Simulation summary

We ran HSE06+D3(BJ) on VPt2SSe5 (space group Cm) and found that its largest spin moment on one atom is 1.268 μB.

When a (001)-oriented manganese dioxide surface (space group Fd-3m) (8.0 Å thick film) is calculated with N12-SX (remark: not the ground state), the largest spin moment on one atom is 2.690 μB.

When a neutral Se vacancy in Cr2S3Se (space group P3m1) (24-atom cell) is calculated with SCAN+rVV10 (remark: doubtful), the largest spin moment on one atom is 2.230 μB.

We ran GGA-PBEsol on a thin (001)-oriented layer of RuInO4 (around 8 Å in thickness, indices relative to the ordered structure's axes, outermost O exchanged for S) (remark: doubtful) and found that its largest spin moment on one atom is 0.134 μB.

When Cu2As2O7 (space group C2/c) is calculated with r2SCAN meta-GGA (remark: not the ground state), the largest spin moment on one atom is 0.729 μB.

We ran r2SCAN meta-GGA on a neutral Mg vacancy (site 1 of 3) in Mg3CdZn3O7 (space group Cm) (28-atom cell) and found that its largest spin moment on one atom is 0.460 μB.

When a free-standing 2D crystal of MnTeMoO6 (space group P21212) (1 monolayer) is calculated with r2SCAN meta-GGA (remark: not the ground state), the largest spin moment on one atom is 4.336 μB.

When H4MnPO5F (space group P-1) is calculated with r2SCAN+rVV10, the largest spin moment on one atom is 4.425 μB.

We ran PBEsol+SOC on Sr3PbCu2O6 (space group C2) and found that its largest spin moment on one atom is 0.000 μB.

We ran revM11 on H2Cu3O2F4 (space group P21/c) (remark: not the ground state) and found that its largest spin moment on one atom is 0.791 μB.

We ran DFT-LDA on a (110)-oriented Sc5RhIn4 surface (space group P4/mmm) (8.9 Å thick film) and found that its largest spin moment on one atom is 0.001 μB.

When Li2MnZrSe4 (space group P2/m) is calculated with HSE06 hybrid DFT (remark: not the ground state), the largest spin moment on one atom is 4.591 μB.

When NpOSe (space group P4/nmm) is calculated with HSE06 hybrid DFT, the largest spin moment on one atom is 3.199 μB.

We ran HISS on the point defect P(O) (site 1 of 3) in La438 (space group Fmmm) (substitution level 1/16) and found that its largest spin moment on one atom is 0.805 μB.

When Cm3CdO4 (space group R-3m) is calculated with GGA-PBEsol, the largest spin moment on one atom is 6.244 μB.

We ran r2SCAN meta-GGA on Mg2CrCo3S8 (space group R-3m) (remark: not the ground state) and found that its largest spin moment on one atom is 2.815 μB.

We ran r2SCAN+D3(BJ) on the point defect H(O) (site 1 of 6) in TaNbO5 (space group C2) (substitution level 1/20) (remark: doubtful: the result may have an error that comes from the set-up or the analysis) and found that its largest spin moment on one atom is 0.355 μB.

When Zn2Cr3GaSe8 (space group R-3m) is calculated with DFT-LDA (remark: not the ground state), the largest spin moment on one atom is 3.277 μB.

When a (110)-oriented K2VBr6 surface (space group C2/m) (11.7 Å thick film) is calculated with HISS, the largest spin moment on one atom is 1.083 μB.

We ran GGA-PBEsol on the neutral point defect Vac(Be) in BeCdSe2 (space group I-42d) (cell size N_atoms = 32) and found that its largest spin moment on one atom is 0.000 μB.

We ran r2SCAN meta-GGA on La3TiAlS7 (space group P63) and found that its largest spin moment on one atom is 1.315 μB.

When TiCoPtAl (space group R3m) is calculated with r2SCAN-L, the largest spin moment on one atom is 1.473 μB.

We ran r2SCAN meta-GGA on the (010) surface of LaCrS3 (space group Pnma) (7.5 Å film) and found that its largest spin moment on one atom is 2.832 μB.

We ran GGA-PBEsol on a (110)-oriented SnMoO4 surface (space group I41md) (4.7 Å thick film) (remark: not the ground state; doubtful) and found that its largest spin moment on one atom is 0.000 μB.

When Sr2MnZnO2S2 (space group Cm) is calculated with r2SCAN meta-GGA, the largest spin moment on one atom is 3.906 μB.

When a neutral H vacancy in H4CoO2Br2 (space group C2/m) (27-atom cell) is calculated with GGA-PBEsol (remark: doubtful: the result may have an error that comes from the set-up or the analysis), the largest spin moment on one atom is 2.525 μB.

When MnAl (τ, P4/mmm) is measured, the ordered moment is 1.94 μB (for Mn). When manganese aluminum (space group Pm-3m) is calculated with WC (remark: doubtful: the result may owe much to the strain of another method's geometry), the largest spin moment on one atom is 2.453 μB.

When CaCuPtO4 (space group Imma) is calculated with WC, the largest spin moment on one atom is 0.555 μB.

When a (101)-oriented Cu2CoBr4 surface (space group I-42m) (9.9 Å thick film) is calculated with GGA-PBEsol, the largest spin moment on one atom is 2.237 μB.

We ran r2SCAN meta-GGA on a (001)-oriented VNbO4 surface (space group P2/c) (7.5 Å thick film) and found that its largest spin moment on one atom is 1.599 μB.

In the lab, Sr2Cu2CoO2S2 (I4/mmm) shows an ordered moment of 3.81 μB (for Co, powder neutron diffraction). When Sr2Cu2CoO2S2 (space group I4/mmm) is calculated with HSE12, the largest spin moment on one atom is 2.622 μB.

We ran SOGGA on Ba3MnSn2O9 (space group P-3m1) and found that its largest spin moment on one atom is 2.690 μB.